Computed values

Within r2SCAN+D3(BJ), HfSn$_2$S$_6$ (space group R-3) (under 1.5 GPa) is found to have a change in volume of -4.520 %.
Within PBEsol, chalcopyrite ZnSnN$_2$ (space group I-42d) is found to have a lowest optical phonon at the zone centre (negative if imaginary) of 136.6 cm⁻¹, a mean lattice thermal conductivity at 300 K of 47.42 W/(m K), a lattice thermal conductivity across the c axis at 300 K of 46.30 W/(m K), a lattice thermal conductivity along the c axis at 300 K of 49.66 W/(m K) and a mean lattice thermal conductivity at 300 K with a single isotope of each element of 54.81 W/(m K).
Within PBEsol, BaPd2Al (space group Pmmn) is found to have a shear modulus (Hill average) of 20.94 GPa, a Young's modulus (Hill average) of 55.81 GPa, a Poisson's ratio (Hill average) of 0.333, a longitudinal speed of sound in a polycrystal of 3.512 km/s, a transverse speed of sound in a polycrystal of 1.758 km/s and an elastic Debye temperature of 206.1 K.
Within r2SCAN, CsMg4SbBi2 (space group P4/mmm) (remark: doubtful) is found to have a static dielectric constant of 14.
Within HSE06, ZrZnGa$_2$ (space group P4/mmm) is found to have a lowest optical phonon at the zone centre (negative if imaginary) of 128.5 cm⁻¹.
Within PBEsol, PbPtWO$_6$ (space group P312) is found to have a hole mass (harmonic mean over directions) of 0.661 m_e, a shear modulus (Hill average) of 39.51 GPa, a Young's modulus (Hill average) of 105.0 GPa, an elastic constant C11 of 202.7 GPa and an elastic constant C12 of 113.8 GPa.
Within r2SCAN, In5AlP4As2 (space group P3m1) (remark: without LO-TO splitting) is found to have a highest zone-center phonon of 428 cm-1.
Mg$_2$Cd$_4$Se$_5$Te (space group P3m1) was studied in r2SCAN, where its formation energy equals -0.9 eV/atom.
LaYOs$_2$Ge$_2$Si$_4$ (space group Amm2) was studied in SevenNet-l3i5 (machine-learned potential), where its shear modulus (Hill average) equals 19.73 GPa, its Young's modulus (Hill average) equals 55.89 GPa, its Poisson's ratio (Hill average) equals 0.416, its longitudinal speed of sound in a polycrystal equals 4.223 km/s, its transverse speed of sound in a polycrystal equals 1.602 km/s and its elastic Debye temperature equals 203.8 K.
rocksalt SrSe (space group Fm-3m) was studied in optB88-vdW, where its volume equals 31 Å³/atom. In experiments on it, the volume is 30.23 Å³/atom (diffraction).
L12 Pt$_3$In (space group Pm-3m) was studied in HISS+SOC, where its lowest optical phonon at the zone centre (negative if imaginary) equals 115.4 cm⁻¹.
Sr2MgH6 (space group P-3m1) was studied in PBEsol, where its formation energy equals -0.5 eV/atom.